Calculated properties

VZrS₂Se₂ (P3̄m1), +3% biaxial strain in (0001), no Poisson relaxation / GGA-PBE / electronic density of states near the Fermi level (within about 0.2 eV): 0.523 states/eV per atom / spin polarization near the Fermi level: 77.41 % / maximum atom-resolved spin moment: 1.415 Bohr magnetons
PtNiSi2 (Pmn21), -2.4% biaxial strain in the (010) plane / GGA-PBE / first-shell Ni bond distance (max.): 2.892 Å / (010) out-of-plane strain: 2.649 %
GeSi₁₁ (Pmm2), +3% uniaxial deformation along [010] / Tersoff (force field) / cell volume per atom: 20.5 Å^3/atom
LiSb₂NbO₆ (P4mm) / r²SCAN+rVV10 (remark: doubtful: it includes the strain energy of another functional's geometry) / enthalpy of formation: -1.79 eV per atom
VW4Ge3Si7 (Cm) / PET-OMat-S (machine-learned potential) / cell volume per atom: 14.0 Å^3/atom
Zr₃S₄Se₂ (P3̄m1) / rVV10 / frequency of the lowest Γ-point optical mode (negative values denote imaginary frequencies): 23.91 cm-1
Al₄As₃P (P4̄3m) / r²SCAN / incompressibility: 80 GPa
InAlO₃ (R32), -0.5% equibiaxial strain in (0001) / revPBE+D3(BJ) / cell volume per atom: 10.7 Å^3/atom
Ag₅Cl₃I₂ (Immm) / PET-OMat-S (machine-learned potential) / frequency of the lowest Γ-point optical mode (negative values denote imaginary frequencies): -28.83 cm-1
Cd3PSb (Cmme) / RPBE (remark: doubtful: it relaxed to a cell whose proportions differ from the given one's by over 8%) / enthalpy of formation: 0.10 eV per atom
CoCl2, sheet / r²SCAN (remark: without LO-TO splitting) / ω_max(Γ): 265 cm-1
InGaAlSb₃ (Cm) / MACE-MPA-0 (machine-learned potential) / enthalpy of formation: -0.15 eV per atom
LiInO2 (P4/nmm) / PBE+D3(BJ) / cell volume per atom: 11.6 Å^3/atom
HfZrSi₃ (Cc) / PET-OMat-S (machine-learned potential) / incompressibility: 132 GPa
AlNbO4 (P-4m2), at 10 GPa / GGA-PBEsol (remark: doubtful) / CBM effective mass: 0.69 mₑ
Co₂Ta₂VO₈ (C2/c) / PBE+U / cell volume per atom: 11.7 Å^3/atom
ZnSnCl₆, two-dimensional crystal, fixed ZnGeCl₆ cell / GGA-PBEsol / mean nearest-neighbour distance: 2.433 Å / distance between the outermost atomic planes: 2.845 Å / average distance from the Sn site to its 6 nearest neighbors: 2.442 Å
Ba3Hf3Al2 (P-4m2), at 3 GPa / GGA-PBEsol / cell volume per atom: 25.9 Å^3/atom
TiWTaC₃ (P3m1), -1% equibiaxial strain in (0001) / r²SCAN / electronic density of states near the Fermi level (within about 0.2 eV): 0.328 states/eV per atom
Cd₂SeTe (R3m), +2% equibiaxial strain in (0001) / GGA-PBE / frequency of the lowest Γ-point optical mode (negative values denote imaginary frequencies): 32.02 cm-1
TiP-type HfP / RPBE / enthalpy of formation: -1.29 eV per atom
M'-YTaO₄ (P2/c), at a pressure of 15 GPa / GGA-PBE / cell length a: 5.043 Å / b lattice parameter: 5.279 Å / c-axis length: 5.215 Å / density: 8.030 g/cm3 / mean nearest-neighbour distance: 1.964 Å / minimum distance from Ta to its nearest neighbors: 1.868 Å [expt.: YTaO4 (M' monoclinic, P2/c): density = 7.55 g/cm³ (lightly doped phosphor); YTaO4 (P2/c): a = 5.108 Å (powder XRD, on the paper's own axes)]
WMoO6 (Amm2), +1% biaxial strain in the (001) plane / r²SCAN / frequency of the lowest Γ-point optical mode (negative values denote imaginary frequencies): -85.15 cm-1
anatase TiO2 (I41/amd), -1% biaxial strain in the (100) plane / GFN1-xTB (tight binding) / calculated bandgap: 1.69 eV [expt.: unstrained TiO2 (anatase, I41/amd): band gap = 3.15 eV]